First-principles data

In4TeSeS2 (P1) was studied in r2SCAN+D3(BJ), where its mean atomic volume equals 29.9 Å3/atom. La3Ni2S6 (I4/mmm) (-1.2% biaxial strain in the (001) plane) was studied in r2SCAN+rVV10+SOC, where its mean atomic volume equals 21.3 Å3/atom. Within PET-MAD-S 1.6 (machine-learned potential), IrPd2Ge4 (P-1) (-2% uniaxial strain along [001]) is found to have a mean atomic volume of 16.9 Å3/atom. Cr2Ir2C (chromium iridium carbide) (R-3m) was studied in DFT (PBEsol), where its mean atomic volume equals 11.2 Å3/atom. Hf3Nb3Ir2 intermetallic (Pmm2) was studied in DFT (PBEsol), where its mean atomic volume equals 17.6 Å3/atom. BaIrIn2 intermetallic (Cmcm) (pressure: 2 GPa) was studied in MACE-MPA-0 (machine-learned potential), where its mean atomic volume equals 25.8 Å3/atom. Experiment gives BaIrIn2 (Cmcm) at ambient pressure a volume of 25.71 Å³/atom (diffraction). Ta2WCo9 (R3m) (+1.5% biaxial strain in the (10-10) plane) was studied in EAM (force field), where its mean atomic volume equals 12.4 Å3/atom. Within SevenNet-l3i5 (machine-learned potential), chalcopyrite InAgSe2 is found to have a mean atomic volume of 29.0 Å3/atom. Measurements on it find a volume of 27.00 Å³/atom (diffraction). Hf2TaRu intermetallic (P4/mmm) was studied in DFT (PBEsol), where its mean atomic volume equals 17.9 Å3/atom. CdPb4S4Te (I4/m) was studied in DFT (PBEsol), where its mean atomic volume equals 26.1 Å3/atom. Within PET-OMat-S (machine-learned potential), Cu2Ni3Sn2 intermetallic (C2/m) ((001) in-plane biaxial strain of +1.5%) is found to have a mean atomic volume of 16.3 Å3/atom. MgAlInSnO6 (R3) was studied in HSE06 hybrid DFT, where its mean atomic volume equals 10.9 Å3/atom. LiTiPb2O6 (lithium titanium lead oxide) (R3) (+3% [1-100] uniaxial strain) was studied in r2SCAN meta-GGA, where its mean atomic volume equals 12.7 Å3/atom. Within r2SCAN meta-GGA, Zr2TiWSi4 (zirconium titanium tungsten silicide) (Pm) is found to have a mean atomic volume of 15.9 Å3/atom. TiAuAg (I4mm) was studied in DFT-LDA, where its mean atomic volume equals 16.0 Å3/atom. Within DFT (PBEsol), Cu2FeAlO4 (copper iron aluminum oxide) (P-3m1) is found to have a mean atomic volume of 9.8 Å3/atom.